Q: What does GGA-PBE give for fcc Cu?
A: The D(E) averaged from about 0.2 eV below to about 0.2 eV above E$_{F}$ is 0.298 states/eV per atom, the ⟨v$_{F}$⟩ is 10.91 10⁵ m/s, the shear modulus (VRH average) is 47.86 GPa, the isotropic Young's modulus in the Voigt–Reuss–Hill (VRH) scheme is 128.3 GPa, the elastic stiffness constant C$_{11}$ is 167.0 GPa and the elastic stiffness constant C$_{12}$ is 117.4 GPa.
Measurements on it find a shear modulus of 46 GPa (298 K, annealed), a Young's modulus of 117 GPa (fcc), a C11 of 176 GPa (single crystal, 0 K) and a C12 of 121.4 GPa (A1, single crystal, 298 K, adiabatic).

Q: What does GGA-PBEsol give for V2InC (P63/mmc) (-1.5% biaxial strain in the (0001) plane)?
A: The D(E) averaged from about 0.2 eV below to about 0.2 eV above E$_{F}$ is 0.607 states/eV per atom, the elastic strain energy is 6.669 meV/atom and the mean in-plane stress σ$_{∥}$ (positive = tensile) is -5.616 GPa.

Task: estimate the GGA-PBEsol result for a nanosheet of SnIn$_{2}$Te$_{4}$.
Answer: D(E) averaged from about 0.2 eV below to about 0.2 eV above E$_{F}$ 0.260 states/eV per atom

Q: What does WC give for Sn$_{2}$CGe (R3m, #160)?
A: The D(E) averaged from about 0.2 eV below to about 0.2 eV above E$_{F}$ is 0.182 states/eV per atom and the ⟨v$_{F}$⟩ is 4.395 10⁵ m/s.

Q: What does r²SCAN+rVV10 give for WReS3Se (P3m1)?
A: The D(E) averaged from about 0.2 eV below to about 0.2 eV above E$_{F}$ is 0.404 states/eV per atom.

Task: estimate the r²SCAN result for AuF (Fm$\bar{3}$m, #225).
Answer: D(E) averaged from about 0.2 eV below to about 0.2 eV above E$_{F}$ 0.826 states/eV per atom and ⟨v$_{F}$⟩ 2.398 10⁵ m/s

Q: What does GGA-PBEsol give for Zr$_{3}$Ta$_{2}$ (P3m1, #156)?
A: The D(E) averaged from about 0.2 eV below to about 0.2 eV above E$_{F}$ is 1.433 states/eV per atom.

Q: What does WC give for CsCl-type YAg?
A: The D(E) averaged from about 0.2 eV below to about 0.2 eV above E$_{F}$ is 0.633 states/eV per atom, the ⟨v$_{F}$⟩ is 5.597 10⁵ m/s, the shear modulus (VRH average) is 32.52 GPa, the isotropic Young's modulus in the Voigt–Reuss–Hill (VRH) scheme is 86.13 GPa, the elastic stiffness constant C$_{11}$ is 110.9 GPa and the elastic stiffness constant C$_{12}$ is 67.24 GPa.
As measured, it has a C11 of 102.4 GPa (300 K, experiment quoted from Morris et al. 2004) and a C12 of 54 GPa (300 K, experiment quoted from Morris et al. 2004).

Task: estimate the PBEsol+SOC result for GeRuSe$_{4}$ (Cmmm, #65) (2 GPa).
Answer: D(E) averaged from about 0.2 eV below to about 0.2 eV above E$_{F}$ 0.789 states/eV per atom

Task: estimate the LDA (VWN) result for PdNiSi (P3m1) (+1.5% uniaxial strain along [1-100]).
Answer: D(E) averaged from about 0.2 eV below to about 0.2 eV above E$_{F}$ 0.504 states/eV per atom

Task: estimate the GGA-PBEsol result for Sr2Au2SiGe (Pmm2).
Answer: D(E) averaged from about 0.2 eV below to about 0.2 eV above E$_{F}$ 0.534 states/eV per atom

Q: What does GGA-PBEsol give for a nanosheet of ZrSnSe$_{4}$ (same cell size and shape as ZrSnS$_{4}$)?
A: The D(E) averaged from about 0.2 eV below to about 0.2 eV above E$_{F}$ is 0.204 states/eV per atom.

Task: estimate the r²SCAN result for PbOsAs$_{2}$ (R3m, #160) (4 GPa).
Answer: D(E) averaged from about 0.2 eV below to about 0.2 eV above E$_{F}$ 0.652 states/eV per atom and ⟨v$_{F}$⟩ 4.516 10⁵ m/s

Task: estimate the r²SCAN result for Ag$_{3}$GaO$_{3}$ (R32, #155) (remark: doubtful: the average over energy may be far from the value at the Fermi level itself, and can even change the other way).
Answer: D(E) averaged from about 0.2 eV below to about 0.2 eV above E$_{F}$ 0.484 states/eV per atom

Task: estimate the DFT-LDA result for CoPtCu$_{2}$ (Cmmm, #65).
Answer: D(E) averaged from about 0.2 eV below to about 0.2 eV above E$_{F}$ 1.242 states/eV per atom, ⟨v$_{F}$⟩ 2.503 10⁵ m/s, spin polarisation of the electronic states near the Fermi level -71.10 % and maximum atom-resolved spin moment 1.750 μ_B

Task: estimate the GGA-PBEsol result for WTiGe$_{2}$ (Pmm2, #25).
Answer: D(E) averaged from about 0.2 eV below to about 0.2 eV above E$_{F}$ 0.413 states/eV per atom and ⟨v$_{F}$⟩ 5.766 10⁵ m/s

Q: What does r²SCAN+rVV10 give for CoAl (P$\bar{6}$m2, #187)?
A: The D(E) averaged from about 0.2 eV below to about 0.2 eV above E$_{F}$ is 0.483 states/eV per atom, the ⟨v$_{F}$⟩ is 5.315 10⁵ m/s, the spin polarisation of the electronic states near the Fermi level is -40.95 % and the maximum atom-resolved spin moment is 1.022 μ_B.

Q: What does PBE+D3(BJ) give for NbPBr (P3m1, #156)?
A: The D(E) averaged from about 0.2 eV below to about 0.2 eV above E$_{F}$ is 0.879 states/eV per atom.

Task: estimate the GGA-PBEsol result for CdCu$_{5}$ (P6/mmm, #191).
Answer: D(E) averaged from about 0.2 eV below to about 0.2 eV above E$_{F}$ 0.340 states/eV per atom, shear modulus (VRH average) 47.09 GPa, isotropic Young's modulus in the Voigt–Reuss–Hill (VRH) scheme 125.7 GPa, elastic stiffness constant C$_{11}$ 185.6 GPa, elastic stiffness constant C$_{12}$ 101.3 GPa and elastic stiffness constant C$_{13}$ 85.46 GPa

Task: estimate the GGA-PBE result for Bi-II (remark: doubtful).
Answer: D(E) averaged from about 0.2 eV below to about 0.2 eV above E$_{F}$ 0.592 states/eV per atom and ⟨v$_{F}$⟩ 12.47 10⁵ m/s

Task: estimate the GFN1-xTB (tight binding) result for SiGe (P6$_{3}$/mmc, #194).
Answer: D(E) averaged from about 0.2 eV below to about 0.2 eV above E$_{F}$ 0.469 states/eV per atom, ⟨v$_{F}$⟩ 6.433 10⁵ m/s and relative energy vs. the P3m1 polymorph 370.6 meV/atom

Q: What does r²SCAN give for CuIn2SnO6 (P-6m2) (+1% biaxial strain in the (0001) plane, other dimensions held)?
A: The D(E) averaged from about 0.2 eV below to about 0.2 eV above E$_{F}$ is 0.089 states/eV per atom, the spin polarisation of the electronic states near the Fermi level is -54.90 %, the maximum atom-resolved spin moment is 0.708 μ_B, the elastic strain energy is 2.524 meV/atom and the mean in-plane stress σ$_{∥}$ (positive = tensile) is 3.631 GPa.

Task: estimate the DFT-LDA result for Sn$_{5}$C$_{3}$ (P$\bar{4}$3m, #215).
Answer: D(E) averaged from about 0.2 eV below to about 0.2 eV above E$_{F}$ 0.241 states/eV per atom

Q: What does GGA-PBEsol give for PbSi$_{2}$C$_{2}$Sn (Imm2, #44)?
A: The D(E) averaged from about 0.2 eV below to about 0.2 eV above E$_{F}$ is 0.258 states/eV per atom.